compound, symmetry, case, functional, remark, result, experiment
AgZnInS3, Cm, -, PBEsol, without LO-TO splitting, highest-frequency Γ mode without LO–TO splitting 344 cm⁻¹, -
TiMnCoSn, F-43m, -, mBEEF, -, E_f -0.29 eV/atom, -
Co2SbAsSe2, P21, on the lattice of Co2SbAsS2, HSE06, without LO-TO splitting, highest-frequency Γ mode without LO–TO splitting 368 cm⁻¹, -
InMg2NaS4, I-42m, -, PET-OMAD-S (machine-learned potential), -, atomic volume 24.4 A^3/atom, -
C2BiO3, C2/m, "biaxial ε∥ = -1.6%, (100) plane", MACE-MPA-0+D3(BJ) (machine-learned potential), -, atomic volume 14.3 A^3/atom, -
Y6ZnGeN8, P-42m, -, PBEsol, -, Debye temperature from elastic constants 316.6 K, -
Al4CuTi, Cmmm, -, MS1, -, atomic volume 18.1 A^3/atom, -
ordered CuAlSTe0.5Se0.5, P1, -, HSE06, -, calculated E_gap 2.31 eV, -
FeLiO6Cl, P312, -, HSE06, -, maximum site-projected spin moment 1.798 μB, -
In5N2As3, Imm2, -, r2SCAN, -, lowest zone-centre optic mode frequency (negative when imaginary) 47.16 cm⁻¹, -
B3N2P, I-4m2, at 12 GPa, PET-MAD-S 1.6 (machine-learned potential), -, atomic volume 7.3 A^3/atom, -
Pd2SiGe2, Cm, -, r2SCAN, -, bulk modulus B0 109 GPa, -
FeMgF6, R-3, "biaxial ε∥ = +0.8%, (0001) plane", PBEsol, -, lowest zone-centre optic mode frequency (negative when imaginary) -168.7 cm⁻¹, -
Mn3Sn, P4mm, -, PBEsol, -, atomic volume 13.8 A^3/atom, Mn3Sn (P63/mmc): volume 15.77 Å³/atom (diffraction)
NbTe2Br2, P-1, -, DD-PBE0, -, calculated min. direct gap 1.169 eV, -
Ti2PtPd, Cmmm, -, EAM (force field), -, atomic volume 16.3 A^3/atom, -